Compound  Space group  Case  Functional  Remark  Result  expt.
hexagonal NiYZn  P-62m, No. 189  (21-30) surface, nonmagnetic calculation  r2SCAN  -  E_surf 1.4 J/m^2  -
monoclinic Hf5N5O2  C2/m, No. 12  -  r2SCAN  -  intraband plasma energy at the r2SCAN level 2.99 eV; line resistivity at 8 nm linewidth and 300 K (square cross-section, r2SCAN) 37.8 μΩ-cm; Ziman resistivity ρe-ph at T = 77 K (r²SCAN) 5.63 μΩ-cm; Drude mean free time of electrons at 300 K from the r2SCAN functional 10.9 fs; phonon-limited temperature coefficient of resistivity α (r2SCAN, 300 K) 0.445 % per K; electrical resistivity anisotropy ratio (max/min) 7.72  -
tetragonal InZn2Zr  P4/mmm, No. 123  -  r2SCAN  -  bulk modulus B 102 GPa  -
Heusler Ni2NbGa  Fm-3m  -  r2SCAN  -  elastic shear modulus 49 GPa; E 137 GPa  -
X2-O5SiY2  C2/c, No. 15  temperature: 300, grain: 1  Boltzmann equation in the hybrid HSE06  -  direction-averaged lattice thermal conductivity κ_lat at 300 K from the HSE06 phonon BTE 3.83 W/mK; HSE06 Boltzmann-transport lattice thermal conductivity κl along the poorest-conducting direction at 300 K 3.57 W/mK; κL anisotropy (max/min) at 300 K from the HSE06 phonon BTE 1.11; avg. phonon linewidth/frequency (300 K, BTE, HSE06) 1.80 %; fractional contribution of the wave-like channel to κph at T = 300 K (BTE, HSE06 force constants) 12.88 %; HSE06 mean phonon thermal conductivity κph from the Boltzmann transport equation at 300 K and 1 nm grain size 0.930 W/mK  thermal conductivity 4.4 W/(m K) (295 K)
chalcopyrite ZnSiP2  I-42d  -  HSE06  -  maximum directional lattice thermal conductivity κ_lat at T = 300 K (BTE with HSE06 force constants) 27.99 W/mK  -
tetragonal BaCu4FeLa4O13  P4/m, No. 83  -  Boltzmann equation in r2SCAN  without scattering by electrons or spins; metallic, and in good metals electrons carry most of the heat; the lattice part leaves out scattering by electrons, so may be too high  ratio of largest to smallest principal lattice thermal conductivity at 300 K from the phonon Boltzmann equation at the r²SCAN level 1.98; smallest principal value of the lattice thermal conductivity tensor at 300 K from the Boltzmann transport equation with r²SCAN 2.05 W/mK; average κL (r2SCAN, 300 K) 2.73 W/mK  -
monoclinic P2S6SbTl  P21, No. 4  -  HSE06, with r2SCAN's spin-orbit correction  -  calculated photodiode band gap 2.55 eV  -